Computed values

DFT-PBE gives Cd2 Mg1 Se4 Sn1 in C2/m, No. 12 (at 12 GPa) a volume of 20.7 Å³ per atom.
In the lab, GaP (F-43m) shows a volume of 20.24 Å³/atom (diffraction). DFT-r2SCAN predicts that wurtzite GaP in P63mc has a volume of 20.6 Å³ per atom.
DFT-r2SCAN gives Co1 Ni3 Si8 in Pmmm, No. 47 (-1% biaxial strain in the (001) plane) a volume of 12.6 Å³ per atom.
DFT-PBEsol gives Cl3 Cu1 Li2 in P-3m1, No. 164 a volume of 16.0 Å³ per atom.
DFT-PBE predicts that ordered Sn0.5Ge2Si0.5N4 in C2/m, No. 12 (+1.2% biaxial strain in the (010) plane) has a volume of 10.7 Å³ per atom.
rev-vdW-DF2 gives Ge2 O5 Si1 Zn1 in P3m1, No. 156 a volume of 13.0 Å³ per atom.
DFT-r2SCAN gives Co3 Ru3 Ta1 Ti1 in P4mm, No. 99 a volume of 12.9 Å³ per atom.
PET-OMat-S (machine-learned potential) gives pyrite-type CdSe2 a volume of 25.8 Å³ per atom.
DFT-PBEsol predicts that Cd2Zn3O5 in I-4m2 has a volume of 13.5 Å³ per atom.
In experiments on unstrained O3 W1 (P21/c), the volume is 13.22 Å³/atom (diffraction). PET-OMAD-S (machine-learned potential) gives O3 W1 in Cmcm, No. 63 (+2.4% biaxial strain in the (010) plane) a volume of 14.3 Å³ per atom.
rev-vdW-DF2 gives Bi1 Ga1 Pt2 in Pmmn, No. 59 (-3% biaxial strain in the (001) plane) (remark: doubtful: the cell isn't fully relaxed) a volume of 20.3 Å³ per atom.
DFT-PBEsol gives ordered CsCl0.5Br0.5 in P4/mmm, No. 123 (+2.4% biaxial strain in the (001) plane) a volume of 37.2 Å³ per atom.
DFT-PBEsol gives Hf1 O4 V1 in Cmmm, No. 65 (+2.25% uniaxial strain along [001]) a volume of 11.1 Å³ per atom.
PET-OMat-S (machine-learned potential) gives ordered GaP0.8As0.2 in R3m, No. 160 a volume of 21.4 Å³ per atom.
PET-OMat-S (machine-learned potential) predicts that Co2 Fe1 Mn1 in Imm2, No. 44 (+2.4% biaxial strain in the (001) plane) has a volume of 12.0 Å³ per atom.
PBE+D4 gives Al1 Ga2 P3 in P3m1, No. 156 a volume of 20.1 Å³ per atom.
DFT-PBE gives Co1 Mn1 Ni1 Pt1 in Pmmm, No. 47 a volume of 12.7 Å³ per atom.
When La2 O2 Te1 (I4/mmm) is measured, the volume is 22.26 Å³/atom (diffraction). DFT-PBE predicts that La2 O2 Te1 in I4/mmm, No. 139 has a volume of 22.6 Å³ per atom.
PET-OMat-S (machine-learned potential) predicts that Ta3Nb3C2N4 in Pm (-1.5% biaxial strain in the (010) plane) has a volume of 11.6 Å³ per atom.
DFT-PBEsol gives L12 Pd3Au a volume of 15.2 Å³ per atom.
Experiment gives unstrained C (P63/mmc) a volume of 8.82 Å³/atom (diffraction). rev-vdW-DF2 predicts that graphite (C) in P63/mmc (-1% biaxial strain in the (0001) plane) has a volume of 8.5 Å³ per atom.
In the lab, unstrained MoS2 (R3m) shows a volume of 17.61 Å³/atom (diffraction). SevenNet-l3i5+D3(BJ) (machine-learned potential) predicts that rhombohedral MoS2 (-0.75% biaxial strain in the (0001) plane) has a volume of 17.2 Å³ per atom.
When unstrained Ge1 N2 Zn1 (Pna21) is measured, the volume is 11.40 Å³/atom (diffraction). DFT-PBEsol gives Ge1 N2 Zn1 in R3m, No. 160 (-1% uniaxial strain along [0001]) a volume of 11.5 Å³ per atom.
In the lab, unstrained LiNbS2 (P63/mmc) shows a volume of 15.49 Å³/atom (diffraction). DFT-PBE gives 2H-LiNbS2 (-3.6% uniaxial strain along [11-20]) a volume of 15.7 Å³ per atom.